DFT results

[MS0] BC8 silicon, +3.6% [001] uniaxial strain: theoretical band gap = 0.0 eV; vs experiment: unstrained Si (Ia-3): band gap 0.03 eV (far-infrared transmission)
[HSE06 hybrid DFT] keatite (silica) [#96]: theoretical band gap = 7.5 eV; vs experiment: SiO2 (quartz, P3121): band gap 9.0 eV (approximate)
[MS0] MgCdGe [F-43m], +0.75% uniaxial strain along [111]: theoretical band gap = 0.0 eV
[HSE06+D3] rhombohedral C3H12GaN [#160], P = 4 GPa: theoretical band gap = 6.7 eV
[HSE06 hybrid DFT] tetragonal ordered Ti0.8Zr0.2Fe [#123]: theoretical band gap = 0.0 eV
[r2SCAN+D3(BJ)] trigonal In3BN2P2 [#156], P = 6 GPa: theoretical band gap = 0.0 eV
[HSE06 hybrid DFT] tetragonal HfAg [#129], +2.25% shear, axes [100] and [001]: theoretical band gap = 0.0 eV
[vdW-DF-C09] Ta2GaC MAX phase [P63/mmc]: theoretical band gap = 0.0 eV
[r2SCAN-L] orthorhombic NbPd2 [#71], P = 9 GPa: theoretical band gap = 0.0 eV
[GGA-PBEsol] tetragonal PbSnSeTe [#99]: theoretical band gap = 0.0 eV
[HSEsol] GaB3N2P2, two-dimensional structure, uniaxially strained in-plane by +2%, normal to a shortest lattice vector: theoretical band gap = 2.5 eV
[HSE06 hybrid DFT] low-temperature monoclinic barium bismuthate [#14], under biaxial strain of +2% in the (001) plane: theoretical band gap = 0.7 eV
[GW (G0W0 from HSE06)] hexagonal LaSH [#187], P = 12 GPa: theoretical band gap = 3.3 eV
[HSEsol] hexagonal Fe3Sn [#194], under biaxial strain of +1% in the (10-10) plane: theoretical band gap = 0.0 eV
[HISS] tetragonal carbon ditelluride [#92], P = 2 GPa: theoretical band gap = 0.6 eV
[HSE06 hybrid DFT] orthorhombic Cd3In2Al [#65], under biaxial strain of -3.6% in the (001) plane: theoretical band gap = 0.0 eV
[rSCAN] LuAlO3 [R3m]: theoretical band gap = 4.3 eV
[PBEsol+SOC] monoclinic PdTe5 [#12], biaxially strained by +2% in the (001) plane, cell otherwise fixed: theoretical band gap = 0.0 eV
[r2SCAN meta-GGA] orthorhombic CsKAs3 [#69], constrained to the CsKSb3 lattice: theoretical band gap = 0.6 eV
[HSE06 hybrid DFT] cubic cobalt [#225]: theoretical band gap = 0.0 eV; vs experiment: band gap 0 eV (A1, metallic, no gap)
[r2SCANh] ilmenite-type CuVO3 [#148]: theoretical band gap = 1.4 eV
[GGA-PBEsol] tetragonal Gd2MoO2 [#139]: theoretical band gap = 0.0 eV
[HSE06@PBE] orthorhombic BaPbSn2O6 [#25], under biaxial strain of -4.5% in the (010) plane: theoretical band gap = 3.2 eV
[evGW0@r2SCAN] MgCdC2N4 [R-3m], on the lattice of MgZnC2N4: theoretical band gap = 5.3 eV